At the MACE-MPA-0 (machine-learned potential) level, MoNbN2 (space group P-3m1) shows an average volume per atom of 10.5 Å^3/atom.
At the PW91 level, face-centered cubic cobalt (+1.5% strain along the [111] axis, no transverse cell relaxation) shows a density of states within about 0.2 eV of the Fermi energy of 1.200 states/eV per atom, a mean Fermi speed of 3.658 10⁵ m/s, a DOS spin polarization near E_F of -74.36 % and a max. atomic spin moment m_s of 1.725 μ_B. In the lab, Co (cubic close-packed (fcc), nanocrystalline, Fm-3m) shows an ordered moment of 1.8 μB (film, 21.6 nm, for Co, 300 K, SQUID magnetometry).
According to PBE+U, HfO2 (space group P42/mnm) (on the lattice of VO2) has a calculated band gap of 4.11 eV. Experimentally, unstrained HfO2 (phase not stated) has a band gap of 5.9 eV.
According to PBE, cobalt trifluoride (space group Pm-3m) (remark: doubtful) has a density of states within about 0.4 eV of the Fermi energy of 0.877 states/eV per atom, a DOS spin polarization near E_F of -65.41 % and a max. atomic spin moment m_s of 2.751 μ_B. As measured, CoF3 (rhombohedral VF3 type, R-3c) has an ordered moment of 4.4 μB (for Co, neutron diffraction).